compound  symmetry  case  functional  result  experimental value
LaRh2Zn3  P6/mmm  -  rev-vdW-DF2  DOS within ~0.2 eV of E_F 0.476 states/eV per atom  -
cubic Co₃Ni  No. 221  -  LDA  DOS within ~0.2 eV of E_F 1.077 states/eV per atom; average v_F 2.882 10⁵ m/s; spin polarization P close to the Fermi level -68.22 %; largest atomic spin magnetic moment 1.602 μB  -
cubic CdPt₃  No. 221  constrained to the Pt₃Ag lattice  r²SCAN  DOS within ~0.2 eV of E_F 0.916 states/eV per atom  -
orthorhombic CPb₅Si₂  No. 35  -  HSEsol  DOS within ~0.2 eV of E_F 0.380 states/eV per atom  -
rhombohedral Hf₂NZn  No. 166  (0001) plane strained biaxially by +2.4%  MS-B86bl  DOS within ~0.2 eV of E_F 0.372 states/eV per atom; average v_F 4.688 10⁵ m/s; energy relative to the unstrained structure 14.56 meV atom⁻¹; mean in-plane stress σ_∥ (positive = tensile) 6.568 GPa  -
cubic AlTa  No. 198  -  HSE06  DOS within ~0.2 eV of E_F 0.555 states/eV per atom  -
tetragonal PtRu  No. 123  [100]–[001] shear strain: +2.25%  GAM  DOS within ~0.2 eV of E_F 1.605 states/eV per atom; average v_F 4.188 10⁵ m/s; energy relative to the unstrained structure 5.009 meV atom⁻¹; τ 4.823 GPa  -
Lu4CS3  I4/mmm  -  N12  DOS within ~0.2 eV of E_F 0.269 states/eV per atom  -
L10 CoPt  P4/mmm  +1.2% uniaxial strain along [110]  BEEF-vdW  DOS within ~0.2 eV of E_F 1.148 states/eV per atom; average v_F 3.669 10⁵ m/s; spin polarization P close to the Fermi level -66.75 %; largest atomic spin magnetic moment 1.943 μB; energy relative to the unstrained structure 1.041 meV atom⁻¹; uniaxial stress (+ tensile, − compressive) 2.055 GPa  CoPt (P4/mmm): ordered moment = 1.7 μB (for Co, on a powder)
rhombohedral Ir₂Nb₃Zr₃  No. 155  constrained to the Ti₃Nb₃Ir₂ lattice  LDA  DOS within ~0.2 eV of E_F 0.741 states/eV per atom  -
WRu3  Cmmm  on the lattice of WMo3  rev-vdW-DF2  DOS within ~0.2 eV of E_F 1.929 states/eV per atom; average v_F 2.583 10⁵ m/s  -
Zr2TiZn  P4/mmm  -  MS1  DOS within ~0.2 eV of E_F 1.103 states/eV per atom; average v_F 2.651 10⁵ m/s  -